Computed values

In experiments on MoS2 (2H monolayer, P63/mmc), the ionisation energy is 6.02 eV (monolayer, UPS). According to rev-vdW-DF2, a sheet of 3R-MoS2 (space group R3m) (2 layers) (remark: doubtful) has a VBM depth below vacuum of 5.64 eV. According to DFT-PBEsol, the (001) surface of K2MgH2F2 (space group I4/mmm) (13.3 Å film) has a VBM depth below vacuum of 4.25 eV.